First-principles data

MACE-MPA-0 (machine-learned potential) predicts that KB3S5 [P1] (-1.2% uniaxial strain along [010]) has a strain energy of 1.332 meV/atom and a uniaxial stress (tension positive) of -1.420 GPa. hybrid DFT (HSE06) gives Sb3AlN3As [Pm, #6] (remark: without LO-TO splitting) a highest Γ-point phonon frequency of 751 cm⁻¹. When GaAl2N3 (alloy, P63mc) is measured, the band gap is 4.87 eV (film, optical transmittance and reflectance). evGW@r2SCAN predicts that GaAl2N3 [Imm2, #44] has a computed minimum direct energy gap of 5.175 eV. DFT (r2SCAN) predicts that θ-TaN [P-6m2, #187] has an electronic density of states near the Fermi level (within about 0.2 eV) of 0.028 states/eV per atom. hybrid DFT (HSE06) predicts that Ni2GeO4 [Fd-3m, #227] ((001) in-plane biaxial strain of +2%) has a computed bandgap of 3.63 eV. Measurements on BaSe3 (P-421m) find a volume of 28.15 Å³/atom (diffraction). PET-MAD-S 1.6 (machine-learned potential) predicts that BaSe3 [P-42_1m, #113] has a cell volume per atom of 28.8 Å^3/atom. MACE-MPA-0 (machine-learned potential) gives Mo2Ru [Fd-3m, #227] a maximum zone-centre phonon frequency ω_max of the modelled cell of 215.0 cm⁻¹. DFT (PBEsol) gives Hf2Ga [I4/mmm] a ΘD (elastic) of 245.7 K. DFT-LDA predicts that LiSrIrH6 [F-43m] has a frequency of the lowest Γ-point optical mode (negative values denote imaginary frequencies) of 136.9 cm⁻¹. B1WC predicts that ordered Cd0.25Zn0.75Se0.75Te0.25 [P3m1, #156] (+1.5% axial strain in the [11-20] direction) has a computed minimum direct energy gap of 0.629 eV. SevenNet-0 (machine-learned potential) predicts that HfPtAu2 [P4/mmm, #123] has a frequency of the lowest Γ-point optical mode (negative values denote imaginary frequencies) of 41.31 cm⁻¹. hybrid DFT (HSE06) predicts that TiV2Ru [F-43m, #216] (at 3 GPa) has a cell volume per atom of 13.4 Å^3/atom.